Ba<sub>2</sub>HfO<sub>4</sub>(001) (I4/mmm, #139), film thickness 20.0 Å; DFT (PBEsol) (remark: doubtful: the cell, or its vacuum, may be too small for this result); computed band gap: 2.98 eV
Nb<sub>3</sub>Si<sub>2</sub> (P4/mbm, #127); optB88-vdW; density of states within about 0.2 eV of the Fermi level: 0.656 states/eV per atom
AlGaSSe<sub>2</sub> (Cc, #9), V<sub>Al</sub><sup>×</sup>, calculated in a cell of 30 atoms; hybrid DFT (HSE06); computed widest gap near the Fermi level: 1.019 eV; computed gap between filled and empty levels: 1.019 eV; net spin moment of the cell: 1 μB; largest spin moment on one atom: 0.356 μB
Rb2AuCl (R-3m), (10-10) surface, 5.4 Å film; optB88-vdW (remark: doubtful: it includes the strain energy of another functional's geometry); surface energy: 0.28 J/m2
Al<sub>2</sub>AsGa<sub>2</sub>Sb<sub>3</sub> (Cm, #8); DFT (PBEsol); mean electron mass: 0.05 m_e
SbSnTe<sub>3</sub> (P2<sub>1</sub>/m, #11); hybrid DFT (HSE06); density of states within about 0.2 eV of the Fermi level: 0.402 states/eV per atom
CrFe<sub>3</sub>Sb<sub>4</sub> (P-3m1, #164); DFT (r2SCAN); computed band gap: 0.00 eV
GdRu4Sn6 (I-42m), Sb substituting for Sn (site 1 of 2), 8.33% Sb; DFT (PBEsol); lattice constant a: 6.818 Å; lattice constant c: 9.784 Å; mean distance from the doped site to its 4 nearest neighbours: 2.608 Å; change in volume per atom: -0.142 %
K3HfTa2O9 (P-3m1), neutral K vacancy (site 1 of 2), 45-atom cell, from the pure elements; hybrid DFT (HSE06) (remark: doubtful: it includes the strain energy of another functional's geometry); defect formation energy: 5.42 eV
Fe<sub>3</sub>Pt (P6<sub>3</sub>/mmc, #194); SevenNet-0 (machine-learned potential); elastic constant C44: 17.87 GPa; Poisson's ratio (Hill average): 0.414; longitudinal speed of sound in a polycrystal: 3.981 km/s; transverse speed of sound in a polycrystal: 1.528 km/s; elastic Debye temperature: 218.8 K
LaIrGe (P63/mmc), neutral Ir-on-Ge antisite, 24-atom cell, from the pure elements; hybrid DFT (HSE06) (remark: doubtful: it includes the strain energy of another functional's geometry); defect formation energy: 0.92 eV
BiSiTe<sub>3</sub> (P-31m, #162), 2D form, 2-layer slab; HSE06+D3; computed smallest direct gap: 1.832 eV; hole mass (harmonic mean over directions): 0.631 m_e; vs experiment: bulk BiSiTe3 (R-3): band gap = 0.25 eV (infrared absorption edge)
InRhZnZr (F-43m, #216), V<sub>Rh</sub><sup>×</sup>, calculated in a cell of 32 atoms; DFT-LDA; density of states within about 0.4 eV of the Fermi level: 0.404 states/eV per atom
Ag<sub>3</sub>Hf<sub>2</sub>Ni(110) (P4mm, #99), film thickness 7.2 Å; DFT (r2SCAN); density of states within about 0.2 eV of the Fermi level: 0.609 states/eV per atom
HfO<sub>6</sub>Sr<sub>2</sub>Ti (C2/m, #12), Sc<sub>Ti</sub>, 1-in-4 replacement; hybrid DFT (HSE06); computed gap between filled and empty levels: 0.000 eV
Mo<sub>2</sub>NbW (P4/mmm, #123), H<sub>i</sub><sup>×</sup>, calculated in a cell of 32 atoms; hybrid DFT (HSE06); density of states within about 0.4 eV of the Fermi level: 0.379 states/eV per atom
CuFe<sub>2</sub>Hf<sub>3</sub>(110) (P4/mmm, #123), film thickness 10.9 Å; MVS; density of states within about 0.2 eV of the Fermi level: 0.695 states/eV per atom
NiPd<sub>4</sub>PtTl<sub>2</sub> (Cmmm, #65); DFT (PBEsol); density of states within about 0.4 eV of the Fermi level: 0.973 states/eV per atom; spin polarisation near the Fermi level: -21.63 %; largest spin moment on one atom: 0.480 μB; energy of mixing from PtPd2Tl and NiPd2Tl in the P4/mmm structure: 3.068 meV/atom
ordered ZnS<sub>0.75</sub>Te<sub>0.25</sub> (Cm, #8); DFT (r2SCAN); median energy of the optical transitions: 6.080 eV
Au<sub>2</sub>Ge<sub>2</sub>La (I4/mmm, #139), Ag<sub>Au</sub>, 1-in-10 replacement; OFR2 (remark: doubtful: it includes the strain energy of another functional's geometry); substitution energy: 0.24 eV
ZrVMoGe2 (Pmc21); DFT (PBEsol); longitudinal speed of sound in a polycrystal: 6.111 km/s; transverse speed of sound in a polycrystal: 3.414 km/s; elastic Debye temperature: 450.3 K
MgO<sub>5</sub>ScTa (Amm2, #38), N<sub>O</sub> (site 2 of 6), 1-in-30 replacement; hybrid DFT (HSE06); substitution energy: 5.41 eV
Ni (Fm-3m), neutral Ni interstitial, 27-atom cell; DFT (PBEsol); density of states within about 0.4 eV of the Fermi level: 1.515 states/eV per atom; spin polarisation near the Fermi level: -56.04 %; net spin moment of the cell: 16.1 μB; largest spin moment on one atom: 0.651 μB
NaGeSbO5 (C2/c), N substituting for O (site 2 of 3), 1 in 20; hybrid DFT (HSE06); computed widest gap near the Fermi level: 3.015 eV; computed gap between filled and empty levels: 3.015 eV; net spin moment of the cell: 1 μB; largest spin moment on one atom: 0.684 μB
Au<sub>9</sub>Ca<sub>2</sub>Sn (C2/m, #12), Pd<sub>Au</sub> (6-fold site), 1-in-27 replacement; DFT (r2SCAN); density of states within about 0.4 eV of the Fermi level: 0.339 states/eV per atom
In<sub>2</sub>MgSc<sub>3</sub>(110) (P4/mmm, #123), film thickness 5.0 Å; SCAN+rVV10 (remark: doubtful: it includes the strain energy of another functional's geometry); surface energy: 1.26 J/m2
Co<sub>3</sub>Mo(100) (Pmmn, #59), film thickness 4.0 Å; optB88-vdW; net moment: 0.63 μB/atom
AgMnS<sub>4</sub>Zr (Imma, #74); DFT-LDA (remark: not the ground state); net moment: 0.57 μB/atom
Ge3Si6C (Imm2), neutral Ge vacancy (site 3 of 3), 50-atom cell, from the pure elements; DFT-LDA (remark: doubtful: it includes the strain energy of another functional's geometry); defect formation energy: 2.02 eV
Se<sub>4</sub>Ti<sub>5</sub> (I4/m, #87); DFT (r2SCAN); volume: 18.2 Å³/atom
Co<sub>3</sub>GaSc<sub>2</sub> (P6<sub>3</sub>/mmc, #194); hybrid DFT (HSE06); computed band gap: 0.00 eV
AcLaTl2Te3Se (Pm); hybrid DFT (HSE06); density: 6.703 g/cm³; mean distance to the nearest neighbour: 3.225 Å; lattice constant a: 8.096 Å; lattice constant b: 4.668 Å; lattice constant c: 8.520 Å; β of the conventional cell: 108.0 °